Computed values

At the r²SCAN+rVV10 level, rock-salt potassium chloride shows a theoretical minimum direct band gap of 5.822 eV. In the lab, it shows a band gap of 8.5 eV.
According to PBE+U, Cr2Se3O9 in P63/m has a lattice parameter a of 8.097 angstrom and a unit cell dimension c of 7.478 angstrom.
According to r²SCANh, ZnCdCu2F8 in I422 has a net spin moment of 0.17 μ_B/atom.
At the HSE06@PBE level, defect chalcopyrite zinc indium selenide (-1% biaxial strain in the (001) plane) shows a theoretical minimum direct band gap of 1.684 eV. Experimentally, unstrained ZnIn2Se4 (thiogallate, I-4) has a smallest direct gap of 1.82 eV (300 K, optical).
At the PBEsol+U level, an atomically thin sheet of CdMnCl4 (+2.4% biaxial strain in its plane) shows an electron affinity (EA) of 3.93 eV.
At the DFT-PBE level, NbRuCoAl in P4mm (remark: without LO-TO splitting) shows a top zone-centre optical mode of 366 1/cm.
At the rSCAN level, Hf6NiSb2 in P-62m shows a theoretical bandgap of 0.00 eV.
According to DFT (LDA), In6GaAlAs8 in Pm (remark: doubtful: it includes the strain energy of another functional's geometry) has a ΔHf of -0.22 eV per atom.
According to DFT-PBE, Zn3SSeTe in P3m1 has a bulk elastic modulus of 54 GPa.
At the DFT-PBE level, La2NiMnS6 in Fm-3m (at 5 GPa) shows a N(E) within ~0.2 eV of EF of 0.316 states/eV per atom, a spin polarization around the Fermi energy of -14.22 % and a maximum site-projected spin moment of 3.089 Bohr magnetons.
At the DFT-r2SCAN level, distrontium ruthenate in Fmmm shows a ΔHf of -2.37 eV per atom.
At the MACE-MPA-0 (machine-learned potential) level, ScB3N4 in Imm2 (remark: doubtful: it includes the strain energy of another functional's geometry) shows a ΔHf of -0.55 eV per atom.
At the PET-MAD-S 1.6 (machine-learned potential) level, thiospinel CoNi2S4 in Fd-3m (+2% biaxial strain in the (100) plane) shows an E(ε) − E(0) of 7.408 meV/atom and a mean biaxial stress (tension positive) of 4.003 GPa.
At the DFT (LDA) level, FePtNi2 in Pmmm shows a net spin moment of 1.03 μ_B/atom.
According to PBE+D3, trigonal Se in P3221 has a mean atomic volume of 25.6 Å³/atom. As measured, it has a volume of 27.10 Å³/atom (diffraction).
At the PBE+D3(BJ)+SOC level, NaCuZnTe2 in P-4m2 (remark: doubtful: it includes the strain energy of another functional's geometry) shows a ΔHf of -0.23 eV per atom.